Computed values

Q: What does PET-OMAD-S (machine-learned potential) give for C16 Zr2Ni ((001) biaxial strain, ε = +3%)?
A: The energy relative to the unstrained cell is 16.86 meV/atom and the mean in-plane stress, positive in tension is 5.019 GPa.

Q: What does DFT-PBE give for CaAgAs (P-62m, #189) ((0001) biaxial strain, ε = +1.6%) (remark: without LO-TO splitting)?
A: The highest zone-center phonon is 218 cm-1.

Task: estimate the DFT (LDA) result for Mo2SSe3 (P-3m1).
Answer: electron effective mass 0.63 m_e

Q: What does PET-OMAD-S (machine-learned potential) give for TiTaNbRu3 (Amm2, #38)?
A: The formation energy is -0.41 eV/atom.

Q: What does DFT-PBEsol give for Pb2TiSnO6 (P4/mmm, #123) (under an applied pressure of 4 GPa)?
A: The lattice constant a is 5.605 Å, the lattice constant c is 3.985 Å, the density is 8.978 g/cm³ and the mean distance to the nearest neighbour is 2.124 Å.

Q: What does mBJ give for Ru2GeSi (P2_1, #4) (under an applied pressure of 3 GPa)?
A: The calculated band gap is 0.20 eV.
Measurements on RuSi0.5Ge0.5 (alloy, P213) at ambient pressure find a band gap of 0.2 eV (electrical transport).

Task: estimate the DFT-PBE result for Hg6ZnSeTe6 (R3m) (+2% biaxial strain in the (0001) plane, other dimensions held).
Answer: energy relative to the unstrained cell 6.742 meV/atom and mean in-plane stress, positive in tension 1.514 GPa

Q: What does DFT-r2SCAN give for Ga2PSb (R3m)?
A: The volume is 24.4 Å³/atom.

Q: What does DFT-PBE give for AlInN2 (P3m1, #156)?
A: The calculated smallest direct gap is 0.879 eV.
When Al0.5In0.5N (alloy, wurtzite, P63mc) is measured, the optical gap is 2.56 eV (film, sputtered on sapphire, degenerate n-type 10^20-10^21 cm-3, Burstein-Moss shifted).

Q: What does DFT (LDA) give for CdZnSeTe (Pm)?
A: The calculated smallest direct gap is 0.326 eV.

Q: What does DFT-HSE06 give for ZnSnO2 (P4mm, #99)?
A: The calculated band gap is 2.23 eV.

Q: What does PET-OMAD-S (machine-learned potential) give for MoO3-II (P21/m) (remark: doubtful: it includes the strain energy of another functional's geometry)?
A: The energy relative to the P21/c structure is 41.18 meV/atom.

Task: estimate the DFT-PBE result for Hf3V2N5 (R-3m, #166) (ε_[0001] = +2%, uniaxial) (remark: doubtful).
Answer: magnetic moment 0.00 μB/atom

Q: What does LAK give for ZnAl (R-3m, #166)?
A: The density of states within about 0.2 eV of the Fermi level is 0.281 states/eV per atom and the mean Fermi velocity is 15.65 10⁵ m/s.

Task: estimate the DFT-PBEsol result for 14H-silicon carbide.
Answer: calculated band gap 1.70 eV
In experiments on SiC (4H, P63mc), the band gap is 3.26 eV (300 K).

Q: What does DFT-PBE give for Li2Au3Cl6 (C2/m, #12) (under an applied pressure of 3 GPa)?
A: The calculated band gap is 0.00 eV.

Task: estimate the DFT-PBEsol result for Ga3LuO6 (Cm, #8) (remark: doubtful).
Answer: hole mass (harmonic mean over directions) 0.997 m_e

Task: estimate the DFT-PBE result for Ag2CuTi (P4/mmm, #123) (under an applied pressure of 16 GPa).
Answer: magnetic moment 0.43 μB/atom

Task: estimate the r2SCAN+D3(BJ) result for La2ReO5 (P4/n, #85).
Answer: formation energy -3.09 eV/atom

Task: estimate the DFT-PBEsol result for W2MoSi6 (C222, #21).
Answer: lattice constant a 4.579 Å, lattice constant b 7.941 Å, lattice constant c 6.598 Å, density 8.751 g/cm³, mean distance to the nearest neighbour 2.558 Å and shortest distance from Mo to its first shell of neighbours 2.565 Å

Q: What does vdW-DF-cx give for Bi2FeAlO6 (R3) (+3% biaxial strain in the (0001) plane, other dimensions held) (remark: not the ground state)?
A: The electron effective mass is 3.60 m_e.

Task: estimate the HSE03 result for lutetium niobate (LuNbO4) (P-4m2, #115).
Answer: calculated smallest direct gap 3.247 eV

Task: estimate the DFT-PBEsol result for SiGe (Cm, #8).
Answer: volume 21.4 Å³/atom

Task: estimate the DFT-PBE result for Zn6S5Se (P3m1).
Answer: formation energy -0.80 eV/atom

Task: estimate the MACE-MPA-0 (machine-learned potential) result for tetragonal WSi2 (I4/mmm).
Answer: lowest optical phonon at the zone centre (negative if imaginary) 243.3 cm⁻¹

Task: estimate the WC result for InScO3 (C2/m, #12) (remark: doubtful: it includes the strain energy of another functional's geometry).
Answer: formation energy -2.56 eV/atom

Q: What does DFT-PBEsol give for La2PdCoSi4 (Amm2, #38)?
A: The volume is 18.4 Å³/atom.

Q: What does DFT-r2SCAN give for Li2NbTaO6 (R3) (remark: doubtful: it includes the strain energy of another functional's geometry)?
A: The formation energy is -2.80 eV/atom.

Q: What does DFT-PBEsol give for copper diphosphide (CuP2) (P2_1/c, #14) (remark: doubtful)?
A: The static dielectric constant is 17.7.

Task: estimate the PBE+D3 result for Bi4Sn (I4/mmm, #139) (remark: without LO-TO splitting).
Answer: highest zone-center phonon 74 cm-1

Task: estimate the DFT-PBE result for a sheet of NbSe2 (-1.2% biaxial strain in its plane).
Answer: lowest optical phonon at the zone centre (negative if imaginary) 127.1 cm⁻¹

Q: What does DFT-PBE give for Mg3Zn5O8 (Pm, #6) (uniaxial strain ∥ [001]: +2%, transverse dimensions constant)?
A: The electron effective mass is 0.23 m_e.